Calculated properties

Calculations on Bi2 Cd1 Mn1 [#129] with PW91 yield a magnetic moment of 0.00 μB/atom.
Calculations on Zr2AgNi [P4/mmm] with DFT (PBEsol) yield a lowest optical phonon at the zone centre (negative if imaginary) of 100.1 cm⁻¹.
Calculations on Pb2SiN2Cl2 [C2/m] with hybrid DFT (HSE06) yield a theoretical smallest direct gap of 3.512 eV.
With DFT (r2SCAN), we obtain for Ga1 In1 S3 [#155] an elastic constant C13 of 53.96 GPa, an elastic constant C33 of 141.4 GPa, an elastic constant C44 of 22.09 GPa, a Poisson's ratio (Hill average) of 0.350, a longitudinal speed of sound in a polycrystal of 5.283 km/s and a transverse speed of sound in a polycrystal of 2.539 km/s.
With DFT (PBEsol), we obtain for O6 Si2 Zr1 [#21] (on the lattice of GeSi2O6) a mean distance to the nearest neighbour of 1.630 Å and a mean distance from the Zr site to its 4 nearest neighbours of 1.930 Å.
With DFT (PBE), we obtain for lutetium chromite [#148] (on the lattice of LaCrO3) a mean distance to the nearest neighbour of 2.068 Å and a mean distance from the Lu site to its 3 nearest neighbours of 2.181 Å.
With DFT (PBE), we obtain for SbNb2VO10 [Pm] a volume of 13.5 Å³/atom.
With PET-OMAD-S (machine-learned potential), we obtain for Si4 Ti3 Zr1 [#6] a volume of 15.3 Å³/atom.
Calculations on Pb3 Pt1 Se3 Te1 [#123] with DFT (r2SCAN) yield a density of states within about 0.2 eV of the Fermi level of 0.330 states/eV per atom.
With rev-vdW-DF2, we obtain for Pb1 S1 Se1 Sn1 [#156] a theoretical band gap of 0.67 eV.
With DFT (LDA), we obtain for Al2 Ir1 [#123] (+1.5% uniaxial strain along [110], other dimensions held) a density of states within about 0.2 eV of the Fermi level of 0.319 states/eV per atom and a mean Fermi velocity of 8.504 10⁵ m/s.
Calculations on Hf1 N4 Nb1 Ti2 [#10] (at 4 GPa) with DFT (PBEsol) yield a lattice constant a of 5.273 Å, a lattice constant b of 3.042 Å, a lattice constant c of 5.286 Å, a density of 8.783 g/cm³, a mean distance to the nearest neighbour of 2.134 Å and a shortest distance from Ti to its first shell of neighbours of 2.114 Å.
Calculations on Cd1 Eu1 P2 Zn1 [#156] (-1.5% biaxial strain in the (11-20) plane) with PW91 yield a largest spin moment on one atom of 6.722 μB.
Calculations on Ge3Sn [P-3m1] with B3LYP (remark: doubtful: the step to a band edge, which was taken from another method's bands, may not hold here) yield a theoretical smallest direct gap of 0.347 eV.
Calculations on Co2 Ni1 Pt1 [#139] (on the lattice of Co2NiCu) with LDA (VWN) yield a magnetic moment of 1.02 μB/atom.
With PBE+U, we obtain for K3 O6 Rb1 V2 [#193] a volume of 14.6 Å³/atom.
Calculations on Ga1 Mg2 P4 V1 [#82] (-1% biaxial strain in the (100) plane) with DFT (PBEsol) yield a lowest optical phonon at the zone centre (negative if imaginary) of 76.02 cm⁻¹.
With DFT (PBEsol), we obtain for Cd2SSe [P3m1] a volume of 26.4 Å³/atom.
With DFT (PBE), we obtain for Hf3TaSi8 [C222] a volume of 15.8 Å³/atom.
Calculations on anhydrous magnesium chloride [#136] (+2% biaxial strain in the (001) plane) with SCAN yield a theoretical smallest direct gap of 5.487 eV. As measured, unstrained MgCl2 (R-3m) has a band gap of 9.2 eV.
With DFT (PBEsol), we obtain for Ge4 Se4 Sn3 Te3 [#160] a volume of 25.6 Å³/atom.
Calculations on a sheet of InGaSe2 (+1.5% biaxial strain in its plane) with DFT (PBEsol) (remark: without LO-TO splitting) yield a highest zone-center phonon of 266 cm-1.
With DFT (PBE), we obtain for InAlPSb [R3m] (remark: doubtful: it includes the strain energy of another functional's geometry) a formation energy of -0.24 eV/atom.
Calculations on WNi2Al [Fm-3m] (on the lattice of WRu2Al) with DFT (PBE) yield a density of states within about 0.2 eV of the Fermi level of 0.768 states/eV per atom, a mean Fermi velocity of 3.341 10⁵ m/s and a largest spin moment on one atom of 0.000 μB.
With DFT (PBE), we obtain for Cr3GaP [Pm-3m] (remark: doubtful) a volume of 16.5 Å³/atom.
Calculations on cubic zinc monoselenide with DFT (PBE) yield a shear modulus (Hill average) of 27.42 GPa, a Young's modulus (Hill average) of 70.96 GPa, a Poisson's ratio (Hill average) of 0.294, a longitudinal speed of sound in a polycrystal of 4.294 km/s, a transverse speed of sound in a polycrystal of 2.320 km/s and an elastic Debye temperature of 269.0 K. Measurements on it find a shear modulus of 28.9 GPa (polycrystal, ultrasonic pulse-echo overlap), a Young's modulus of 66 GPa (single crystal), a Poisson's ratio of 0.28 (polycrystal, CVD), a longitudinal speed of sound of 4.27 km/s (298 K), a transverse speed of sound of 2.46 km/s and a Debye temperature of 270 K (cubic, single crystal).
Calculations on Hg3 Mg1 Se8 Sn2 [#5] with PET-OMAD-S+D3(BJ) (machine-learned potential) yield a formation energy of -0.36 eV/atom.
Calculations on Au7 Ta1 [#229] with DFT (r2SCAN) yield a volume of 17.6 Å³/atom.
With DFT (PBEsol), we obtain for hafnium(IV) silicate [#115] a theoretical smallest direct gap of 2.211 eV.
With DFT (LDA), we obtain for magnesium metagermanate ilmenite (-0.75% uniaxial strain along [11-20]) an energy relative to the unstrained cell of 0.561 meV/atom and a uniaxial stress, positive in tension of -2.280 GPa.
With MACE-MPA-0 (machine-learned potential), we obtain for Fe7 Ir1 Mn1 Ni5 [#99] a formation energy of -0.01 eV/atom.
With DFT (r2SCAN), we obtain for Ga4 Ti5 [#193] (+3% uniaxial strain along [0001]) a lattice constant a of 7.783 Å, a lattice constant c of 5.561 Å, a density of 5.899 g/cm³, a mean distance to the nearest neighbour of 2.652 Å, a shortest distance from Ga to its first shell of neighbours of 2.604 Å and a longest distance from Ga to its first shell of neighbours of 2.880 Å. As measured, unstrained Ga4 Ti5 (Ga4 Ti5 type, P63/mcm) has a = 7.861, c = 5.452 Å.